Simulation summary

At the AM05 level, MgLa3Ru in Pm-3m (+0.5% biaxial strain in the (001) plane) shows an atomic volume of 33 Å3/atom.
At the EAM (force field) level, Pt2NiCo3 in C2/m shows an incompressibility of 200 GPa.
According to HSE06 hybrid DFT, Rb2CdGe in Cmcm has an atomic volume of 38 Å3/atom.
According to PET-OMat-S (machine-learned potential), MgAuZn2Ge in I4mm has an incompressibility of 69 GPa.
In the lab, unstrained BaNb2O6 (C2221) shows a band gap of 3.84 eV (powder, diffuse reflectance). At the mTASK level, BaNb2O6 in Pmma (-1.2% biaxial strain in the (001) plane) shows a calculated smallest valence-to-conduction band gap at the same k-point of 3.548 eV.
At the WC level, MgInSnSb in P4mm (on the lattice of MgInSnBi) shows an avg. Fermi velocity v_F of 9.025 10⁵ m/s.
According to DFT (PBEsol), MgRh2CoC in P4/mmm has an electronic density of states near the Fermi level (within about 0.2 eV) of 0.696 states/eV per atom, a spin polarization near the Fermi level of -32.52 %, a G_H of 111.1 GPa, an aggregate Young's modulus Y (VRH) of 283.8 GPa, an elastic stiffness c11 of 434.7 GPa and an elastic stiffness c12 of 122.6 GPa.
According to DFT (PBEsol), Cd8SeTe7 in Pmm2 has a calculated band gap of 0.5 eV.